- RhTl₂F₆ in Fm-3m, [110] axis strained uniaxially by -2%: PBEsol+DMFT max. long-lived d moment (PM state) 0.055 μB, maximum instantaneous local moment of a d shell 0.947 μB, quasiparticle mass enhancement factor m*/mb 1.010
- Ni₄InCo in Pm: GGA-PBEsol volume 12 A^3/atom
- Cu₂BaO₂ in I4₁/amd, +3% equibiaxial strain in (001): GGA-PBEsol volume 17 A^3/atom; vs lab value: unstrained Cu2BaO2 (I41/amd): volume 16.48 Å³/atom (diffraction)
- RhNi3 in Pmmn: MACE-MPA-0 (machine-learned potential) shear modulus (VRH average) 82.87 GPa, isotropic Young's modulus in the Voigt–Reuss–Hill (VRH) scheme 219.3 GPa, ν_VRH 0.323, vL (polycrystal) 5.701 km/s, vt (polycrystal) 2.913 km/s, Debye temperature (elastic) 426.1 K